{"compound": "In3P2Sb", "space_group": "C222", "method": "PET-MAD-S 1.6 (machine-learned potential)", "longitudinal speed of sound in a polycrystal [km/s]": 4.226, "transverse speed of sound in a polycrystal [km/s]": 2.272, "elastic Debye temperature [K]": 247.1}
{"compound": "SrSi2", "space_group": "P4132", "system": "+2.25% biaxial strain in the (001) plane", "method": "PBE", "energy relative to the unstrained cell [meV/atom]": 5.568, "mean in-plane stress, positive in tension [GPa]": 1.679}
{"compound": "TiMoN2", "space_group": "P-3m1", "method": "LDA", "remark": "doubtful", "density of states within about 0.2 eV of the Fermi level [states/eV per atom]": 0.260}
{"compound": "ScPt2In3", "space_group": "R3m", "method": "WC", "density of states within about 0.2 eV of the Fermi level [states/eV per atom]": 0.503}
{"compound": "Rb2NaBiCl6", "space_group": "P4/mmm", "system": "-1% isotropic strain within the (001) plane", "method": "PBE", "calculated smallest direct gap [eV]": 1.633}
{"compound": "AuLi7O4", "space_group": "R-3m", "method": "PBE", "formation energy [eV/atom]": -1.45}
{"compound": "Re2S3Te", "space_group": "P3m1", "method": "PBE+D3(BJ)", "volume [Å³/atom]": 18.6}
{"compound": "RuIrSi4", "space_group": "R-3m", "system": "-0.5% isotropic strain within the (0001) plane", "method": "PET-MAD-S 1.6 (machine-learned potential)", "remark": "doubtful: it relaxed to a cell whose proportions differ from the given one's by over 8%", "energy relative to the unstrained cell [meV/atom]": 0.791, "mean in-plane stress, positive in tension [GPa]": -1.632}
{"compound": "GeSi4C5", "space_group": "Cm", "system": "+4.5% isotropic strain within the (100) plane", "method": "GFN1-xTB (tight binding)", "density of states within about 0.2 eV of the Fermi level [states/eV per atom]": 0.104, "energy relative to the unstrained cell [meV/atom]": 18.96, "mean in-plane stress, positive in tension [GPa]": 4.854}
{"compound": "MgTiGeO5", "space_group": "Amm2", "method": "rigid-ion Morse (force field)", "volume [Å³/atom]": 11.2}
{"compound": "Mn3Zn2Ga", "space_group": "P4/mmm", "method": "PET-OMat-S (machine-learned potential)", "shear modulus (Hill average) [GPa]": 66.14, "Young's modulus (Hill average) [GPa]": 161.6, "elastic constant C11 [GPa]": 179.9, "elastic constant C12 [GPa]": 53.00, "elastic constant C13 [GPa]": 67.92, "elastic constant C33 [GPa]": 136.4}
{"compound": "WVS2Se2", "space_group": "P-6m2", "system": "-2% uniaxial strain along [1-100]", "method": "PBE+D3(BJ)", "calculated band gap [eV]": 0.00}
{"compound": "Cd4Hg2SSe5", "space_group": "P3m1", "method": "PBE+D3", "lowest optical phonon at the zone centre (negative if imaginary) [cm⁻¹]": 12.63}
{"compound": "AlInN2", "space_group": "P-4m2", "system": "same cell size and shape as ScInN2", "method": "revPBE", "lowest optical phonon at the zone centre (negative if imaginary) [cm⁻¹]": 181.8}
{"compound": "Cs2HgInBr6", "space_group": "P4/mmm", "system": "on the lattice of Cs2AuInBr6", "method": "optB88-vdW", "remark": "doubtful", "density of states within about 0.2 eV of the Fermi level [states/eV per atom]": 0.097}
{"compound": "In2SbAs", "space_group": "I-42d", "method": "PBEsol", "volume [Å³/atom]": 31.3}
{"compound": "ThNi2H2", "space_group": "P6/mmm", "method": "SevenNet-0 (machine-learned potential)", "formation energy [eV/atom]": -0.42}
{"compound": "cubic gallium(III) phosphide", "system": "+1% isotropic strain within the (110) plane", "method": "LDA", "volume [Å³/atom]": 20.0, "observed": "unstrained GaP (F-43m): volume = 20.24 Å³/atom (diffraction)"}
{"compound": "CaMg2Sb2", "space_group": "P-3m1", "system": "+1.5% biaxial strain in the (0001) plane", "method": "MS2", "volume [Å³/atom]": 29.0, "observed": "unstrained CaMg2Sb2 (P-3m1): volume = 28.51 Å³/atom (diffraction)"}
{"compound": "zinc-blende FeN", "space_group": "F-43m", "method": "PBE", "density of states within about 0.2 eV of the Fermi level [states/eV per atom]": 0.661, "mean Fermi velocity [10⁵ m/s]": 3.657, "Drude plasma energy (mean over directions) [eV]": 5.389, "resistivity times mean free path, ρλ (mean over directions) [10⁻¹⁶ Ω m²]": 7.193}
{"compound": "MgZnO2", "space_group": "P-4m2", "method": "r2SCAN+rVV10", "volume [Å³/atom]": 11.7}
{"compound": "Mg2Zn5O7", "space_group": "Cm", "system": "+1.2% biaxial strain in the (001) plane", "method": "PBEsol", "electron effective mass [m_e]": 0.20}
{"compound": "NbRh", "space_group": "P4/mmm", "method": "revPBE", "density of states within about 0.2 eV of the Fermi level [states/eV per atom]": 0.861, "mean Fermi velocity [10⁵ m/s]": 5.838}
{"compound": "Cd4SeTe3", "space_group": "Cc", "method": "PBE", "remark": "doubtful: it includes the strain energy of another functional's geometry", "energy relative to the Cm order with 42% unlike pairs [meV/atom]": -1.255}